DFT results

| compound | symmetry | system | theory | result | experimental value |
|---|---|---|---|---|---|
| tetragonal NbTlNa2O4 | I-42m | under biaxial strain of -2% in the (001) plane | PBEsol0 | calculated smallest direct gap 5.310 eV | - |
| monoclinic GaB3Sb2As2 | Cm | +2% strain along the [010] axis, no transverse cell relaxation | HSE06 | calculated smallest direct gap 0.716 eV | - |
| tetragonal ordered In0.75Ga0.25As | P-4m2 | - | HSEsol | calculated smallest direct gap 0.545 eV | In0.75Ga0.25As (alloy, F-43m): band gap = 0.57 eV (12 K, band-to-band photoluminescence peak) |
| monoclinic ThCdLi2Te4 | P2/m | - | DSH | calculated smallest direct gap 1.586 eV | - |
| La5AgS8 | I-4 | - | HSE06 | calculated smallest direct gap 2.828 eV | - |
| CsLiI2 | P4/nmm | +1.5% uniaxial strain along [001] | HSE06 | calculated smallest direct gap 4.999 eV | - |
| Zn2SnSiN4 | I-4 | +1% biaxial strain in the (001) plane | DD-RSH-CAM | calculated smallest direct gap 3.348 eV | - |
| tetragonal NbYO4 | - | - | N12-SX | calculated smallest direct gap 5.939 eV | NbYO4 (C2/c): band gap = 4.1 eV (powder, absorption edge and luminescence excitation) |
| orthorhombic Pb3Pt4Ti4Si | Amm2 | same cell size and shape as Ti4Pt4Ge3Si | DD-RSH-CAM | calculated smallest direct gap 0.976 eV | - |
| cubic CuBC4N4 | P-43m | under biaxial strain of -1.6% in the (001) plane | HSE06 | calculated smallest direct gap 4.960 eV | - |
| LaTaO4 | Cmc21 | +1% uniaxial strain along [010] | CAM-B3LYP | calculated smallest direct gap 8.189 eV | - |
| β-Mg2Si | - | -1.2% [001] uniaxial strain | r2SCANh | calculated smallest direct gap 2.921 eV; strain energy Es 1.224 meV per atom; uniaxial tensile stress (negative in compression) -1.515 GPa | unstrained Mg2Si (Fm-3m): smallest direct gap = 2.17 eV |